Simulation summary

TiPdNiSn in F$\bar{4}$3m by MACE-MPA-0 (machine-learned potential) → lowest q = 0 optical phonon frequency ν$_{opt}$ (minus sign if imaginary) 92.47 1/cm
Ta$_3$In in P4/mmm by SOGGA → B$_0$ 175 GPa
Ag$_3$Mg$_2$BiO$_6$ in C2/m by MACE-MPA-0 (machine-learned potential) → volume per atom 14 A^3/atom
MgZnPbSnS$_4$ in P2/m, uniaxial strain ε = -1.2% along [010] by SCAN0 → computed band gap E$_g$ 1.1 eV
NbCu$_2$Pt in P4/mmm, cell parameters taken from NbRu$_2$Pt by DFT-r2SCAN → density of states within about 0.2 eV of the Fermi energy 1.333 states/eV per atom, ⟨v$_F$⟩ 2.598 10⁵ m/s, Drude plasma energy ħω_p averaged over directions 4.994 eV, Drude ħω_p (ab-plane component) 5.386 eV, intraband plasma frequency ω$_p$ (E ∥ c) 4.100 eV, direction-averaged resistivity scaling figure of merit (ρ$_{0λ}$) 7.013 10⁻¹⁶ Ω m²
MnP-type nickel monosilicide, uniaxial strain ε = +0.75% along [010] by DFT-PBEsol → density of states within about 0.2 eV of the Fermi energy 0.257 states/eV per atom, strain energy 0.249 meV per atom, uniaxial stress (tension positive) 0.992 GPa
Mg$_2$CdZnO$_4$ in R$\bar{3}$m, uniaxial strain ε = +1% along [0001] by DFT-r2SCAN → volume per atom 10 A^3/atom
Ba$_2$SrO$_3$ in Immm by DFT-PBEsol → volume per atom 19 A^3/atom
Cd3Zn4S7 in R3m by DFT-HSE06 → computed minimum vertical band gap 2.426 eV, reciprocal of the direction-averaged inverse hole effective mass 0.556 m_e
BaAuPb$_3$ in I4mm, cell parameters taken from BaAuIn$_3$ by r2SCAN+SOC → density of states within about 0.2 eV of the Fermi energy 0.390 states/eV per atom
Li$_2$CdGeSe$_2$Te$_2$ in Fmm2 by TASK → computed minimum vertical band gap 1.482 eV
BaLiSn in P6$_3$/mmc by MACE-MPA-0 (machine-learned potential) → C44 16.22 GPa, polycrystalline Poisson's ratio ν (Hill average) 0.099, polycrystalline longitudinal elastic wave velocity v$_l$ 2.562 km s⁻¹, polycrystalline transverse sound velocity 1.709 km s⁻¹, Debye temperature from elastic constants 171.9 K
Zr$_4$N$_4$At$_3$Br in Fmm2 by r2SCAN+D3(BJ) → computed band gap E$_g$ 1.2 eV
BaCu$_3$ in R$\bar{3}$m, cell parameters taken from BaPt$_3$ by DFT-PBEsol → computed band gap E$_g$ 0.0 eV
Ta2O5 in Cmmm, at 3 GPa by DFT-PBEsol → volume per atom 14 A^3/atom; vs lab value: Ta2O5 (Pmmm) at ambient pressure: volume 12.73 Å³/atom (diffraction)
Zr$_3$Sc$_3$Ru$_2$Pd$_4$ in I4/mmm by rVV10 → density of states within about 0.4 eV of the Fermi energy 0.734 states/eV per atom
Li2BaTiO4 in I-42m by WC → computed band gap E$_g$ 4.4 eV
CoGe$_2$I$_6$ in C2/m by DFT-r2SCAN → max. atomic spin moment m$_s$ 2.529 μB
CSe2 in R-3c by HSE06+D3(BJ) → volume per atom 28 A^3/atom
Sr$_2$BiI in R$\bar{3}$m by r2SCAN+D3(BJ)-ATM → computed band gap E$_g$ 1.3 eV
Hf$_2$TiN$_2$ in R$\bar{3}$m by DFT-PBEsol (remark: without LO-TO splitting) → highest optical phonon frequency at Γ 514 1/cm
GaAl$_2$BSb$_4$ in Amm2 by DFT-r2SCAN → heat of formation 0.0 eV/atom
BiAlO$_3$ in P4mm, under an applied pressure of 10 GPa by DFT-HSE06 → unit-cell parameter a 3.684 Å, lattice parameter c 3.824 Å, volumetric mass density 9.086 g/cc, average nearest-neighbor distance ⟨d$_{NN}$⟩ 1.937 Å, shortest Al–neighbor distance in the first coordination shell 1.815 Å, longest Al bond length in the first coordination shell 1.852 Å; vs lab value: BiAlO3 (perovskite, R3c) at ambient pressure: density 8.201 g/cm³ (from unit-cell volume)
HfPdIn in Cmcm by r2SCAN+D3(BJ)-ATM → density of states within about 0.2 eV of the Fermi energy 0.537 states/eV per atom
PbSnSSe in P2/m, biaxial ε$_∥$ = +0.8%, (010) plane by DFT-r2SCAN → volume per atom 27 A^3/atom
ScAu$_4$Zn$_3$ in P4/mmm by DFT-r2SCAN → heat of formation -0.4 eV/atom
Ga2SiTe in I-42d by PBEsol+D3 (remark: doubtful) → conduction-band effective mass 0.16 m_e
Li3PO4 in I-42m by optB86b-vdW → heat of formation -2.6 eV/atom; vs lab value: Li3PO4 (phase not stated): formation enthalpy -2095.8 kJ/mol (298.15 K)
γ-CuI in F-43m, at 2 GPa by PET-OMAD-S (machine-learned potential) → volume per atom 25 A^3/atom; vs lab value: CuI (F-43m) at ambient pressure: volume 29.08 Å³/atom (diffraction)
La$_2$AgCuSi$_2$ in P$\bar{6}$m2 by PET-OMat-S (machine-learned potential) → polycrystalline shear modulus in the Voigt-Reuss-Hill approximation 38.39 GPa, Hill-averaged Young's modulus 98.43 GPa, C11 141.6 GPa, C12 50.52 GPa, C13 54.16 GPa, C33 90.46 GPa
EuOH in R-3m by DFT (LDA) → max. atomic spin moment m$_s$ 6.108 μB
BaAg$_2$O$_2$ in I4$_1$/amd by GLLB-SC → computed band gap E$_g$ 3.2 eV